Calculated properties

compound & symmetry & system & method & remark & result & experiment \\
\hline
barium iron tantalate & P4/mmm, No. 123 & - & revPBE & doubtful: it includes the strain energy of another functional's geometry & formation energy per atom -2.42 eV/atom & - \\
hexagonal La2O2S & P-3m1 & - & PET-OMat-S (machine-learned potential) & without LO-TO splitting & maximum zone-center phonon frequency (no LO-TO splitting) 395 cm⁻¹ & - \\
Y2HfTiO7 & C2/m, No. 12 & C2/m chemical order, 100% hetero-pairs & GGA-PBE & doubtful & CBM effective mass 3.19 m0 & - \\
W5Mo2 & Fmmm, No. 69 & under uniaxial strain of +3.6% in the [010] direction, other dimensions fixed & MACE-MPA-0 (machine-learned potential) & - & strain energy E_s 30.48 meV atom⁻¹; axial stress under uniaxial loading (tensile positive) 15.91 GPa & - \\
Nb4AlC3 & P63/mmc & -1.5% uniaxial strain along [1-100] & GGA-PBEsol & - & atomic volume 12.6 Å3/atom & - \\
ZnSnO2 & P4mm & at 4 GPa & rev-vdW-DF2 & - & wavenumber of the lowest-lying optical phonon at the Brillouin zone centre (negative if imaginary) 147.2 cm⁻¹ & - \\
thallium & P63/mmc, No. 194 & at 1.5 gigapascals & GGA-PBE & - & ρ 11.45 g/cm3; ΔV/V_0 -4.717 % & Tl (hexagonal, P63/mmc) at ambient pressure: density 11.8 g/cm³ (single crystal, 300 K) \\
ordered MoS0.5Se1.5 & - & 2D sheet, uniaxial Δa/a_0 = +3.2% at fixed transverse dimensions, with a the shortest lattice vector & LDA & doubtful & E_vac − E_CBM 3.95 eV & - \\
cadmium silicon arsenide & R3m, No. 160 & (0001) biaxial strain, ε = -1.2% & GGA-PBEsol & - & density of electronic states g(E) within roughly 0.2 eV on either side of the Fermi level 0.308 states/eV per atom; strain energy E_s 2.140 meV atom⁻¹; mean in-plane stress (negative in compression) -1.161 GPa & - \\
silicon carbide & P3m1, No. 156 & - & GFN1-xTB (tight binding) & - & atomic volume 11.3 Å3/atom & SiC (24-layer polytype, R3m): volume 10.37 Å³/atom (diffraction) \\
tin dioxide & P6222, No. 180 & - & GGA-PBEsol & - & ρ 3.707 g/cm3; mean nearest-neighbor separation 1.929 Å; lattice parameter a 5.968 Å; lattice parameter c 6.567 Å; Sn-site bond length averaged over the 4 nearest neighbours 1.929 Å & SnO2 (tetragonal, hexagonal or orthorhombic): density 6.95 g/cm³ \\
zinc-blende ZnS & - & - & r2SCAN+rVV10 & - & atomic volume 19.3 Å3/atom & volume 20.51 Å³/atom (diffraction) \\
SrAg4SbBi & R3m & - & GGA-PBEsol & - & calculated energy band gap 0.00 eV & - \\
cubic perovskite cesium germanium chloride & - & - & r²SCAN & - & incompressibility 31 GPa & - \\
tantalum diselenide & - & 2D sheet, uniaxial strain of -3% parallel to the shortest primitive vector & GGA-PBEsol & - & E_vac − E_F 5.38 eV & - \\
PdPt2 & P-3m1 & on the lattice of PdNi2 & LDA & - & calculated energy band gap 0.00 eV & - \\